Calculated properties

SCAN gives an ultrathin sheet of Ge4H (H → Br in the outermost H layer) an ionization energy of 5.65 eV.
rev-vdW-DF2 predicts that 1T-TaS2 (space group P-3m1) has a volume of 19.1 Å³ per atom. Experimentally, TaS2 (Fmm2) has a volume of 35.06 Å³/atom (diffraction).